First-principles data

We ran PET-OMat-S (machine-learned potential) on orthorhombic ZrTiCu2 [Pmma, orthorhombic] and found that its enthalpy of formation is -0.07 eV per atom.
We ran LDA on tetragonal Mg2CdZnO4 [P4/mmm, tetragonal] and found that its computed smallest valence-to-conduction band gap at the same k-point is 2.525 eV.
When trigonal ZrSi2CGe2 [P3m1, trigonal] is calculated with PET-OMAD-S (machine-learned potential), the lowest optical phonon frequency at Γ (imaginary shown as negative) is -32.75 1/cm.
We ran r2SCAN on rhombohedral Li2NbPO6 [R3, rhombohedral] and found that its effective mass of electrons is 1.68 m_0.
We ran PBEsol on zinc-blende CdS (at 8 gigapascals) (remark: without LO-TO splitting) and found that its top zone-centre optical mode is 280 1/cm. Experimentally, CdS (F-43m) has a highest zone-centre phonon of 246 cm⁻¹ (film, 4.1 nm, 100 K, in situ resonant Raman).
We ran r2SCAN on monoclinic Pb2Ge3Si7 [Cm, monoclinic] and found that its average volume per atom is 23.3 Å³/atom.
When tetragonal HgMgSeTe [P4/mmm, tetragonal] is calculated with r2SCAN, the density of electronic states g(E) within roughly 0.2 eV on either side of the Fermi level is 0.234 states/eV per atom and the mean magnitude of the group velocity on the Fermi surface is 7.687 10⁵ m/s.
When WMo2ReSe8 [Pmm2] (on the lattice of WMo2ReS8) is calculated with rev-vdW-DF2, the density of electronic states g(E) within roughly 0.4 eV on either side of the Fermi level is 0.224 states/eV per atom.